Simulation summary

SnSi7 [P3m1]
functional: PET-OMAD-S (machine-learned potential)
K0: 79 GPa

CaGaGeH [P3m1, No. 156]
functional: PET-OMAD-S (machine-learned potential)
K0: 54 GPa

CdZnSSe [R3m, No. 160]
functional: PBEsol
K0: 61 GPa

zincblende BP [F4̄3m, No. 216]
functional: PBEsol
K0: 169 GPa
experiment: bulk modulus 179 GPa (cubic zinc-blende, single crystal, 300 K, single-crystal synchrotron XRD in diamond anvil cell)

ordered Ta₀.₅Nb₀.₅Mo [Fm3̄m, No. 225], same cell size and shape as TaWMo₂
functional: PET-MAD-S 1.6 (machine-learned potential)
K0: 178 GPa

WSiC₂ [P4̄m2, No. 115]
functional: SevenNet-0 (machine-learned potential)
K0: 238 GPa

ordered Sc₀.₅Al₀.₅N [P4̄m2, No. 115], (001) biaxial strain, ε = -2.4%
functional: PBEsol
K0: 182 GPa

calcite LuBO₃
functional: PBEsol
K0: 155 GPa

InGaBP₃ [Imm2, No. 44]
functional: PBEsol
K0: 95 GPa

Al₂NP [P3m1, No. 156]
functional: LDA
K0: 123 GPa

Sr2ZnN2 [I4/mmm]
functional: PBEsol
K0: 73 GPa

delta-WC
functional: PBEsol
K0: 410 GPa
experiment: bulk modulus 439 GPa (hexagonal)

Na2O [Fm-3m]
functional: PBE
K0: 46 GPa
experiment: bulk modulus 55.6 GPa (synchrotron powder X-ray diffraction in a diamond anvil cell)

HfTaNbN₃ [I4mm, No. 107]
functional: PET-MAD-S 1.6 (machine-learned potential)
K0: 249 GPa

Sr4Se3S [Pm-3m]
functional: PET-OMAD-S (machine-learned potential)
K0: 48 GPa

BaPbW₂O₈ [I4̄, No. 82]
functional: PET-OMAD-S (machine-learned potential)
K0: 65 GPa